{"compound": "ZrHfSe4", "space_group": "#65", "method": "DFT (PBE)", "formation energy per atom [eV/atom]": -1.20}
{"compound": "Cd2SSe", "space_group": "R-3m", "method": "DFT (PBEsol)", "mass density [g/cm^3]": 6.628, "⟨dNN⟩ [Å]": 2.750, "cell length a [Å]": 3.899, "c-axis length [Å]": 38.36, "mean distance between the cadmium site and the 6 closest atoms [Å]": 2.761}
{"compound": "Na2AgSn", "space_group": "#194", "method": "PBE+D3(BJ)", "density of states within about 0.2 eV of the Fermi energy [states/eV per atom]": 0.531}
{"compound": "WZ InAs", "system": "ε_biax = +1% in the (11-20) plane", "method": "PBE+D3", "min. optical phonon freq. at Γ (imag. as negative) [cm^-1]": 38.61}
{"compound": "W2Te3S", "system": "sheet", "method": "hybrid DFT (HSE06)", "calculated minimum direct energy gap [eV]": 1.692}
{"compound": "Ag3Al5", "space_group": "#123", "method": "WC", "density of states within about 0.2 eV of the Fermi energy [states/eV per atom]": 0.336}
{"compound": "Ta3W4Ag", "space_group": "#6", "system": "pressure: 5 GPa", "method": "DFT (PBE)", "longest center-to-vertex distance in the Ta coordination polyhedron [Å]": 3.243, "relative volume change [%]": -2.059}
{"compound": "NaGaSeTe", "space_group": "#187", "method": "r2SCAN+D3(BJ)", "formation energy per atom [eV/atom]": -0.25}
{"compound": "InGaAl2Sb4", "space_group": "Pmm2", "system": "at 1 GPa", "method": "PET-OMAD-S (machine-learned potential)", "min. optical phonon freq. at Γ (imag. as negative) [cm^-1]": 41.24}
{"compound": "Lu2Co3Si5", "space_group": "Ibam", "method": "DFT (PBE)", "density of states within about 0.4 eV of the Fermi energy [states/eV per atom]": 0.494, "spin polarization around the Fermi energy [%]": 1.11, "largest local spin magnetic moment μ_spin [μ_B]": 0.240}
{"compound": "TiTaNi3Al3", "space_group": "#160", "method": "r2SCAN+rVV10", "density of states within about 0.2 eV of the Fermi energy [states/eV per atom]": 0.280}
{"compound": "HfZrN", "space_group": "#65", "system": "-1% uniaxial deformation along [010]", "method": "DFT (r2SCAN)", "remark": "without LO-TO splitting", "ω_max(Γ) [cm^-1]": 562}
{"compound": "hexagonal WS2", "method": "rVV10", "effective mass of electrons [m₀]": 0.56}
{"compound": "Ag3PO4", "space_group": "#15", "method": "DFT (PBE)", "shortest P–neighbor distance in the first coordination shell [Å]": 1.565, "longest center-to-vertex distance in the P coordination polyhedron [Å]": 1.568}
{"compound": "BeLa2Sb2Te", "space_group": "#187", "system": "pressure: 6 GPa", "method": "DFT (r2SCAN)", "relative volume change [%]": -12.44}
{"compound": "LaThRu6B4", "space_group": "#191", "method": "DFT (PBEsol)", "cell volume per atom [A^3/atom]": 13.3}
{"compound": "2H-SnS2", "system": "-3.6% uniaxial deformation along [1-100]", "method": "PBE+D3(BJ)", "cell volume per atom [A^3/atom]": 22.2}
{"compound": "Pb3BPO3", "space_group": "#194", "method": "r2SCAN+rVV10", "min. optical phonon freq. at Γ (imag. as negative) [cm^-1]": 22.25}
{"compound": "NaBiTi2O6", "space_group": "#99", "system": "pressure: 8 GPa", "method": "DFT (LDA)", "remark": "doubtful", "effective mass of electrons [m₀]": 0.70}
{"compound": "Ru4GeSi3", "space_group": "#146", "system": "ε_biax = +2% in the (0001) plane, all other strains zero", "method": "PET-OMAD-S (machine-learned potential)", "remark": "without LO-TO splitting", "ω_max(Γ) [cm^-1]": 405}
{"compound": "PtCu6Al", "space_group": "#166", "method": "DFT (LDA)", "formation energy per atom [eV/atom]": -0.12}
{"compound": "WC-type NbN", "system": "pressure: 12 GPa", "method": "PET-OMat-S (machine-learned potential)", "remark": "without LO-TO splitting", "ω_max(Γ) [cm^-1]": 574}
{"compound": "GeTiO3", "space_group": "Pm-3m", "method": "LAK", "isotropic shear modulus μ (Hill approximation) [GPa]": 90.71, "VRH-averaged elastic modulus E [GPa]": 234.2, "elastic stiffness constant C11 [GPa]": 321.8, "elastic stiffness constant C12 [GPa]": 119.5, "elastic stiffness constant C44 [GPa]": 84.35}
{"compound": "rutile RuO2", "method": "DFT (LDA)", "cell volume per atom [A^3/atom]": 10.1, "experimental value": "volume 10.46 Å³/atom (diffraction)"}